{"compound": "CuBaSeF", "space_group": "P4/nmm", "method": "r2SCAN + SOC", "a-axis Seebeck coefficient α_a (undoped, T = 900 K) [μV K⁻¹]": -446, "undoped c-axis Seebeck coefficient at 900 K [μV K⁻¹]": -1054}
{"compound": "CrAlIn₂O₆", "space_group": "R3", "method": "r2SCAN+U", "298 K rms displacement ⟨u_c²⟩^(1/2) of indium atoms [Å]": 0.067, "u_rms,⊥c(In, 298 K) [Å]": 0.057, "298 K rms displacement ⟨u_c²⟩^(1/2) of aluminum atoms [Å]": 0.063, "u_rms,⊥c(Al, 298 K) [Å]": 0.059, "298 K rms displacement ⟨u_c²⟩^(1/2) of chromium atoms [Å]": 0.056, "u_rms,⊥c(Cr, 298 K) [Å]": 0.052}
{"compound": "GaCoTeO₆", "space_group": "P4₂nm", "system": "at T = 600 K", "method": "r2SCAN+U", "κ_L [W m⁻¹ K⁻¹]": 13, "lattice thermal conductivity κ_pure of isotopically pure material [W m⁻¹ K⁻¹]": 13, "phonon thermal conductivity κ_ph in grains of size 100 nm [W m⁻¹ K⁻¹]": 8.6, "lattice thermal diffusivity [mm²/s]": 3.5, "ρc_v [MJ/(m³ K)]": 3.74, "heat-capacity-weighted phonon–phonon linewidth in per cent of frequency": 1.7}
{"compound": "hexagonal perovskite Ru₂CaBa₃O₉", "method": "DFT (r2SCAN)", "cell volume per atom [Å3/atom]": 14.7, "experimental value": "volume 14.60 Å³/atom (diffraction)"}
{"compound": "VAg₅O₄F₂", "space_group": "Amm2", "method": "r2SCAN + SOC", "remark": "The undoped crystal's own electrons and holes change the coefficient by 10 μV/K or more up to 10¹⁹ per cm³ at 900 K, and the second set's often at heavier doping and lower temperature too. Those values hang on the gap, and on giving electrons and holes the same relaxation time. r2SCAN usually makes a gap too narrow. HSE06 gives these bands a gap of 1.97 eV", "intrinsic a-axis conductivity per unit relaxation time (σ_a/τ) at T = 600 K [×10¹⁸ per Ω m s]": 0.00080, "intrinsic a-axis conductivity per unit relaxation time (σ_a/τ) at T = 900 K [×10¹⁸ per Ω m s]": 0.032, "σ_bb/τ at zero doping and T = 600 K [×10¹⁸ per Ω m s]": 0.00042, "σ_bb/τ at zero doping and T = 900 K [×10¹⁸ per Ω m s]": 0.019, "c-axis electrical conductivity per relaxation time σ/τ of the undoped material at 600 K [×10¹⁸ per Ω m s]": 0.00070, "c-axis electrical conductivity per relaxation time σ/τ of the undoped material at 900 K [×10¹⁸ per Ω m s]": 0.029}
{"compound": "ZnMnCr2F8", "space_group": "C2/m", "system": "at 300 K", "method": "r2SCAN+U", "a-axis κ_ph within one 100 nm crystallite [W m⁻¹ K⁻¹]": 3.2, "lattice thermal conductivity κ_L of an individual 100 nm crystallite along the b axis [W m⁻¹ K⁻¹]": 3.9, "grain-interior phonon thermal conductivity parallel to c at 100 nm grain size [W m⁻¹ K⁻¹]": 3.7}
{"compound": "HfNBr", "space_group": "Pmmn", "system": "hole transport", "method": "r2SCAN + SOC", "Seebeck coefficient S at room temperature and doping concentration 1e+18 cm⁻³ [μV K⁻¹]": 511, "Seebeck coefficient S at room temperature and doping concentration 1e+19 cm⁻³ [μV K⁻¹]": 313, "Seebeck coefficient S at room temperature and doping concentration 1e+20 cm⁻³ [μV K⁻¹]": 121, "Seebeck coefficient S at room temperature and doping concentration 1e+21 cm⁻³ [μV K⁻¹]": 16}
{"compound": "CeSF", "space_group": "P4/nmm", "system": "at T = 600 K", "method": "DFT (r2SCAN)", "κ_L [W m⁻¹ K⁻¹]": 2.3, "lattice thermal conductivity κ_pure of isotopically pure material [W m⁻¹ K⁻¹]": 2.3, "phonon thermal conductivity κ_ph in grains of size 100 nm [W m⁻¹ K⁻¹]": 2.0, "lattice thermal diffusivity [mm²/s]": 1.1, "ρc_v [MJ/(m³ K)]": 2.19, "heat-capacity-weighted phonon–phonon linewidth in per cent of frequency": 5.1}
{"compound": "Ta₂MnO₆", "space_group": "P4₂/mnm", "method": "r2SCAN+U and HSE06", "frequency of the strongest IR mode [cm^-1]": 206, "highest infrared intensity among the vibrational modes [km/mol]": 3906, "ΣI_IR [km/mol]": 14115, "highest polar LO phonon frequency [cm^-1]": 876}
{"compound": "Cr₃La₂O₁₂", "space_group": "Fddd", "method": "DFT (r2SCAN)", "constant-volume specific heat capacity at 298 K [J g⁻¹ K⁻¹]": 0.495}
{"compound": "HP-SnPdLa", "method": "PBEsol + SOC", "transition temperature T_c calculated with μ* set to 0.10 [K]": 0.00, "transition temperature T_c calculated with μ* set to 0.16 [K]": 0.00}
{"compound": "Ba2MgSi2O7", "space_group": "P-421m", "system": "electrons", "method": "r2SCAN + SOC", "Seebeck coefficient S at room temperature and doping concentration 1e+18 cm⁻³ [μV K⁻¹]": -401, "Seebeck coefficient S at room temperature and doping concentration 1e+19 cm⁻³ [μV K⁻¹]": -210, "Seebeck coefficient S at room temperature and doping concentration 1e+20 cm⁻³ [μV K⁻¹]": -66}
{"compound": "Ba10(PO4)6S", "space_group": "P-3", "method": "DFT (r2SCAN)", "dimensionless Fröhlich coupling strength for electrons": 5.80, "Fröhlich electron-phonon coupling parameter for holes": 14.2, "effective longitudinal optical phonon frequency [meV]": 37}
{"compound": "tetragonal scheelite NbLuO₄", "method": "DFT (r2SCAN)", "constant-volume specific heat capacity at 298 K [J g⁻¹ K⁻¹]": 0.342}
{"compound": "β′-As₂Te₃", "space_group": "P2₁/m", "system": "hole transport", "method": "hybrid DFT (HSE06)", "Seebeck coefficient S at T = 900 K and doping concentration 1e+18 cm⁻³ [μV K⁻¹]": -28, "Seebeck coefficient S at T = 900 K and doping concentration 1e+19 cm⁻³ [μV K⁻¹]": 378, "Seebeck coefficient S at T = 900 K and doping concentration 1e+20 cm⁻³ [μV K⁻¹]": 293, "Seebeck coefficient S at T = 900 K and doping concentration 1e+21 cm⁻³ [μV K⁻¹]": 131}
{"compound": "ZnCd₄O₅", "space_group": "I4", "system": "hole transport", "method": "r2SCAN + SOC", "remark": "The undoped crystal's own electrons and holes change the coefficient by 10 μV/K or more up to 10¹⁹ per cm³ at 300 K, up to 10²⁰ at 600 K and up to 10²⁰ at 900 K, and the second set's often at heavier doping and lower temperature too. Those values, of which some even have their sign reversed, hang on the gap, and on giving electrons and holes the same relaxation time. r2SCAN usually makes a gap too narrow. HSE06 gives these bands a gap of 1.05 eV", "Seebeck coefficient S at room temperature and doping concentration 1e+18 cm⁻³ [μV K⁻¹]": 210, "Seebeck coefficient S at room temperature and doping concentration 1e+19 cm⁻³ [μV K⁻¹]": 504, "Seebeck coefficient S at room temperature and doping concentration 1e+20 cm⁻³ [μV K⁻¹]": 323, "Seebeck coefficient S at room temperature and doping concentration 1e+21 cm⁻³ [μV K⁻¹]": 167}